First-principles data

Compound & Symmetry & Method & Result & measured \\
\hline
Cs6CaP2Te & R-3m & PBE & formation enthalpy -0.50 eV/atom & - \\
LiFeSe2 & I-42d & r2SCAN & calculated bandgap 1.12 eV & - \\
TaAuSr$_2$O$_6$ & I4/m, no. 87 & HSE06 & calculated minimum direct band gap 2.22 eV & - \\
KCd2InSn & P4/nmm & r2SCAN & cell volume per atom 28.9 Å³/atom & - \\
MnCrO$_4$ (manganese(II) chromate) & P2/c, no. 13 & r²SCAN+U & formation enthalpy -1.91 eV/atom & - \\
BiInPt$_2$Zr$_2$ & I-42d, no. 122 & PBE & density ρ 10.93 g/cm^3; E$_{coh}$ 5.55 eV/atom & - \\
Co$_{16}$Mg$_6$Si$_7$ & Fm-3m, no. 225 & the learned potential PET-OMATPES, at its own relaxed structure and not DFT's & mean atomic volume of the MLFF-optimized structure 12.00 Å³/atom; ML-potential energy of formation for structures optimised with the same potential -0.296 eV/atom; ΔE$_{MLIP}$ vs. competing phases (all phases MLIP-relaxed) -32 meV/atom & - \\
CuCaAs & P6$_3$/mmc, no. 194 & HSE06 & calculated minimum direct band gap 1.20 eV; density ρ 4.91 g/cm^3; energy relative to competing phases -130 meV/atom & - \\
PbCsPS$_4$ & P2$_1$2$_1$2$_1$, no. 19 & PBEsol & cell volume per atom 27.8 Å³/atom & PbCsPS4 (Pnma): volume = 28.09 Å³/atom (293 K, diffraction) \\
ZnGeF$_6$ (zinc fluorogermanate) & P4$_2$nm, no. 102 & HSE06 & calculated bandgap 7.31 eV & - \\
LaLiRb$_2$Br$_6$ & Fm-3m, no. 225 & r²SCAN+rVV10 & density ρ 3.85 g/cm^3; energy relative to competing phases 66 meV/atom; E$_{coh}$ 3.68 eV/atom & LaLiRb2Br6 (elpasolite, Fm-3m): density = 3.9 g/cm³ (single crystal, Ce-doped) \\
PtMn$_3$Ca$_4$O$_{12}$ & P2$_1$/c, no. 14 & r²SCAN+U & cell volume per atom 10.7 Å³/atom & - \\